First-principles data

When the (110) surface of SnSeS (Imma) (5.3 Å film) is calculated with r2SCAN, the surface energy is 0.32 J/m².

We ran PBE+D3(BJ) on a two-dimensional (2D) nanosheet of PdNb$_{2}$S$_{6}$ (C2/m, no. 12) (2 layers thick) and found that its mean distance to the nearest neighbour is 2.400 Å, its height between the outermost atoms is 9.385 Å and its mean spacing of the layers is 5.725 Å.

When θ-tantalum(III) nitride (P$\bar{6}$m2, no. 187) is calculated with r2SCAN, the density of states within about 0.2 eV of the Fermi level is 0.029 states/eV per atom.

We ran PBEsol on the (1 0 0) surface of rutile-type silicon(IV) oxide (t$_{film}$ = 4.2 Å) and found that its surface energy is 1.54 J/m². In experiments on SiO2 (amorphous), the mean surface energy is 0.259 J/m² (296 K, surface enthalpy, dried precipitated silica gel, heat of solution calorimetry).

When the (0 1 0) surface of ordered Ba$_{0.5}$Sr$_{0.5}$Mg (Cm, no. 8) (t$_{film}$ = 8.1 Å) is calculated with PBE, the mean distance to the nearest neighbour is 3.291 Å, the distance between the film's outermost nuclei is 6.301 Å and the shortest distance between two atoms is 2.919 Å.

When a sheet of WMoO4 (Cm) (1 layer) is calculated with HSE06@PBE, the calculated smallest direct gap is 2.508 eV.

We ran HSE06 on a sheet of Sb6SSe4Te4 and found that its calculated widest gap near the Fermi level is 1.082 eV and its calculated gap between filled and empty levels is 1.082 eV.

We ran PBE on neutral Va$_\text{O}$ (4-fold site) in InAlO$_{3}$ (R32, no. 155) (relative to the pure elements, supercell of 40 atoms) and found that its formation energy is 3.34 eV.

When the (100) surface of In5Sb4Bi (Imm2) (7.0 Å film) is calculated with PBEsol, the electron affinity is 4.42 eV.

We ran HSE06 on the (100) surface of ZrTiO4 (Pmn21) (3.9 Å film) and found that its calculated band gap is 5.94 eV. When bulk ZrTiO4 (alloy, Pbcn) is measured, the band gap is 3.65 eV (diffuse reflectance at room temperature).

We ran HSE06@PBE on Al$_{2}$CO (aluminium monoxycarbide) (P$\bar{6}$m2, no. 187) and found that its calculated smallest direct gap is 3.108 eV.

When ZrSi2N4 (Fd-3m) is calculated with PBEsol, the formation energy is -1.11 eV per atom.

We ran r2SCAN on the (111) surface of GdPt3 (Pm-3m) (9.4 Å film) and found that its surface energy is 1.63 J/m².

When the (10$\bar{1}$0) surface of Mn$_{3}$Ir (P6$_{3}$/mmc, no. 194) (t$_{film}$ = 4.5 Å) is calculated with PBEsol (remark: doubtful: it includes the strain energy of another functional's geometry), the surface energy is 3.19 J/m².

We ran revPBE on NiPt$_{3}$Pd$_{2}$Au$_{2}$ (Fmm2, no. 42) and found that its largest spin moment on one atom is 0.860 μB.

When B$_\text{Si}$ (next to 4 Si) in GeSi$_{2}$ (P3m1, no. 156) (site fraction 1/36) is calculated with PBEsol, the lattice constant a is 3.871 Å, the lattice constant c is 9.467 Å, the mean distance from the doped site to its 4 nearest neighbours is 2.078 Å and the change in volume per atom is -1.736 %.

When the (1 1 0) surface of anatase-type zirconium(IV) oxide (t$_{film}$ = 4.3 Å) is calculated with PBE, the mean distance to the nearest neighbour is 1.977 Å, the distance between the film's outermost nuclei is 2.943 Å and the shortest distance between two atoms is 1.938 Å.

We ran SevenNet-l3i5 (machine-learned potential) on the (11-20) surface of TaNbC2 (P-6m2) (6.1 Å film) and found that its surface energy is 2.42 J/m².

When GaAlAsP (I2$_{1}$2$_{1}$2$_{1}$, no. 24) is calculated with LDA, the volume is 21.2 Å³ per atom.

When Sb substituting for Ge (next to 4 Si) in Ge2Si (I-4m2) (12.5% Sb) is calculated with mBJ, the calculated widest gap near the Fermi level is 0.922 eV and the calculated gap between filled and empty levels is 0.000 eV.

We ran LDA on a (11$\bar{2}$0)-oriented film of ordered Cs$_{0.5}$Rb$_{0.5}$I (roughly 11 Å in thickness, corresponding to a {110} face of the cubic parent) and found that its ionization potential is 5.43 eV.

When Sb$_\text{Te}$ in ordered MoS$_{1.5}$Te$_{0.5}$ (P3m1, no. 156) (site fraction 1/4) is calculated with PET-OMat-S+D3(BJ) (machine-learned potential), the substitution energy is 0.51 eV.

When a two-dimensional (2D) nanosheet of GaS (gallium monosulfide) (R$\bar{3}$m, no. 166) (1 ML) is calculated with SevenNet-0+D3(BJ) (machine-learned potential), the cleavage energy is 0.29 J/m².

We ran PBEsol on the (1 0 0) surface of ordered PbS$_{0.5}$Se$_{0.5}$ (Pmn2$_{1}$, no. 31) (t$_{film}$ = 4.3 Å) and found that its mean distance to the nearest neighbour is 2.753 Å, its distance between the film's outermost nuclei is 2.158 Å and its shortest distance between two atoms is 2.704 Å.